Q: What does optB86b-vdW give for ordered Ga₀.₇₅Al₀.₂₅P (#160)?
A: The computed minimum vertical band gap is 1.723 eV.

Q: What does rMGGAC give for ordered LiSrP₀.₅As₀.₅ (#187)?
A: The computed minimum vertical band gap is 2.146 eV.

Task: estimate the DFT-HSE06 result for ordered Rb₀.₅Na₀.₅BeP (#99).
Answer: computed minimum vertical band gap 1.461 eV

Task: estimate the evGW@r2SCAN result for GaPOS3 (P1) (+1.2% uniaxial strain along [001]).
Answer: computed minimum vertical band gap 5.512 eV

Q: What does DFT-PBEsol give for InBr₂I (#194)?
A: The computed minimum vertical band gap is 1.102 eV.

Task: estimate the DFT-HSE06 result for Ge5STe4 (R3m).
Answer: computed minimum vertical band gap 1.549 eV

Q: What does DFT-HSE06 give for NbRhPb (#216)?
A: The computed minimum vertical band gap is 1.653 eV.

Task: estimate the QSGW result for MgCN₂ (#194) (applied [1-100]–[0001] shear of +6.75%).
Answer: computed minimum vertical band gap 7.145 eV

Q: What does DFT-PBEsol give for ceria (CeO2) (Fm-3m) (-1.5% uniaxial strain along [001])?
A: The computed minimum vertical band gap is 2.052 eV.
In the lab, unstrained CeO2 (fluorite, Fm-3m) shows a smallest direct gap of 3.37 eV (powder, diffuse reflectance).

Q: What does DD-PBE0 give for K₂SrSnS₄ (#121) (-4.5% equibiaxial strain in (001), other strain components zero)?
A: The computed minimum vertical band gap is 4.038 eV.

Q: What does DFT-HSE06 give for PbHg2MgTe4 (I-4)?
A: The computed minimum vertical band gap is 1.873 eV.

Q: What does r2SCAN+rVV10 give for BaBi2O4 (R-3m)?
A: The computed minimum vertical band gap is 2.391 eV.

Q: What does BLYP give for BiAlO₂S (#99)?
A: The computed minimum vertical band gap is 3.067 eV.

Task: estimate the DFT-HSE06 result for ordered In₀.₅Ga₀.₂₅Al₀.₂₅N (#111) (-2% biaxial strain parallel to (001)).
Answer: computed minimum vertical band gap 1.926 eV

Task: estimate the DFT-r2SCAN result for FrK₃I₄ (#65).
Answer: computed minimum vertical band gap 4.291 eV

Task: estimate the DFT-HSE06 result for CuInSi2O6 (R32) (remark: doubtful).
Answer: computed minimum vertical band gap 1.762 eV

Task: estimate the AM05 result for MgCd₅S₆ (#146).
Answer: computed minimum vertical band gap 1.493 eV

Q: What does PBE0 give for Sr₂SeH₂ (#139) (applied [110]–[001] shear of +4.5%)?
A: The computed minimum vertical band gap is 3.974 eV.

Q: What does DD-r2SCANH give for ordered ZnS₀.₂₅Se₀.₂₅Te₀.₅ (#8) (+1.5% strain applied along the [010] axis)?
A: The computed minimum vertical band gap is 1.601 eV.

Q: What does DFT-HSE06 give for Ba₂CaSnSe₃S (#6)?
A: The computed minimum vertical band gap is 2.422 eV.

Task: estimate the DFT-PBEsol result for Cs₃SeO₄H (#215) (remark: doubtful: two programs disagree under PBEsol).
Answer: computed minimum vertical band gap 2.182 eV

Q: What does TASK give for ZnTlAlSe₃Te (#1) (-0.5% biaxial strain parallel to (001))?
A: The computed minimum vertical band gap is 1.332 eV.

Task: estimate the DFT (LDA) result for ZnAl2O4 spinel (Fd-3m) (-1.5% uniaxial strain along [110]).
Answer: computed minimum vertical band gap 4.204 eV

Task: estimate the DFT-HSE06 result for Rb2ZnGeTe4 (I-42m).
Answer: computed minimum vertical band gap 1.673 eV

Task: estimate the DFT-r2SCAN result for ordered In₀.₅Ga₀.₅N (#166) (-0.8% biaxial strain parallel to (10-10)).
Answer: computed minimum vertical band gap 1.173 eV
When In0.5Ga0.5N (alloy, wurtzite, P63mc) is measured, the band gap is 1.75 eV (film, 295 K, optical absorption).

Task: estimate the DFT-HSE06 result for Ba₂SrAs₂ (#164) (-1.5% biaxial strain parallel to (0001)).
Answer: computed minimum vertical band gap 1.393 eV, total energy per atom referenced to zero strain 2.634 meV per atom and average of the two in-plane principal stresses (tension taken as positive) -0.730 GPa

Q: What does DFT-r2SCAN give for ordered Sc₀.₄Al₀.₆N (#44)?
A: The computed minimum vertical band gap is 3.144 eV.

Task: estimate the HSEsol result for Ca₂V₂O₇ (#2) (-1% biaxial strain parallel to (001)).
Answer: computed minimum vertical band gap 4.602 eV
When unstrained Ca2V2O7 (P-1) is measured, the band gap is 2.67 eV (powder, UV-visible absorption edge).

Q: What does vdW-DF3-opt2 give for ordered In₀.₂Al₀.₈P (#160) (-0.5% biaxial strain parallel to (0001))?
A: The computed minimum vertical band gap is 1.988 eV.

Q: What does LDA (VWN) give for MgSbO₂F (#11) (+2% strain along [001], no Poisson relaxation)?
A: The computed minimum vertical band gap is 3.641 eV.

Task: estimate the rVV10 result for InGaBi2S2 (Cm) (+2.25% shear strain between [001] and [010]) (remark: doubtful: the gap is so narrow that the bands may be crossed or inverted).
Answer: computed minimum vertical band gap 0.128 eV

Task: estimate the DFT-HSE06 result for ordered Ba₀.₅Ca₀.₅AgAs (#164) (+2% equibiaxial strain in (11-20), other strain components zero).
Answer: computed minimum vertical band gap 0.310 eV, total energy per atom referenced to zero strain 7.140 meV per atom and average of the two in-plane principal stresses (tension taken as positive) 2.177 GPa